DFT results

r²SCAN+rVV10 predicts that Ca2La12PtTe13 (R-3) has a shear elastic modulus of 27 GPa and an elastic modulus of 70 GPa.
r2SCAN gives Y3Ir7Si4 (C2/m) a shear elastic modulus of 98 GPa and an elastic modulus of 253 GPa.
r2SCAN predicts that ZnBeSi2N4 (P21) has a mean atomic volume of 9 Å3/atom.
r²SCAN+rVV10 gives BiCuSI2 (P3m1) a mean atomic volume of 30 Å3/atom.
r2SCAN predicts that PrPd3Be2 (Pnma) has a mass density of 8.35 g/cm³, an E_compound − E_competing phases of 125 meV per atom and a density of states at the Fermi level of 0.28 per eV per atom.
r2SCAN gives Ba2Sc2O5 (Ima2) a mass density of 5.03 g/cm³, an E_compound − E_competing phases of 33 meV per atom and an atomisation energy per atom of 6.33 eV atom⁻¹.
HSE06 gives Zn2Ta2O7 (C2/m) a calculated band gap Eg of 5.1 eV.
HSE06 predicts that Rh2Mo3O12 (Pbcn) has a calculated band gap Eg of 3.0 eV.
r²SCAN+rVV10 predicts that the (010) surface plane of Pb9Bi8Te9 (Amm2) has an E_vac − E_VBM of 4.1 eV.
r2SCAN predicts that NaLi17O9 (Imm2) has a calculated band gap Eg of 5.5 eV.
r2SCAN gives Zr3TlP2S2 (R-3m) a calculated band gap Eg of 0.0 eV.
r2SCAN predicts that LiV3O4 (Cmmm) has a mass density of 5.06 g/cm³, an E_compound − E_competing phases of 11 meV per atom, an atomisation energy per atom of 5.79 eV atom⁻¹ and a density of states at the Fermi level of 0.34 per eV per atom.
a hybrid's calculation of manganese's light (HSE06 ΔSCF on r²SCAN+U's structure, scaled to measurement) predicts that cubic magnesium fluorozirconate (ion: Mn2+) has a Mn²⁺ photoluminescence (PL) energy of 2.17 eV.
r²SCAN+U with 0.7 eV on Mn predicts that MnTi2O6 (P42/mnm) (element: O, u: Mn 0.7) has a formation energy of a surface O vacancy of -0.20 eV.
HSE06 gives AgSc15O16(SeO3)8 (P1) a calculated band gap with SOC of 2.69 eV.
r2SCAN gives Nb2Au2Hg7Pb5S4 (Pm) a mean atomic volume of 25 Å3/atom.
r2SCAN predicts that OsSbP (Pmn21) has an E_form of -0.3 eV atom⁻¹.
r²SCANh predicts that RbCrTe2 (R-3m) (remark: the magnetic order is undecided) has a magnetic moment per atom of 0.8 μB per atom.
r2SCAN gives the (112) surface of Y3Sc7O14 (P1) a surface energy per unit area of 1.4 J m⁻².
r2SCAN gives ordered WGe1.5Si0.5 (P4mm) a bulk modulus B0 of 200 GPa.
r2SCAN gives the (010) surface plane of V3O (C2/m) an electron work function of 4.2 eV.
r2SCAN gives PbGeS4 (P21/c) an E_form of -0.4 eV atom⁻¹.
HSE06 gives Cs2Mg2S3 (C2/m) a calculated band gap Eg of 3.9 eV.
RPA on RPBE's orbitals, for r²SCAN+rVV10's lowest face gives Th3PaC4 (P4/mmm) a surface energy γ (RPA) of 1.22 J m⁻².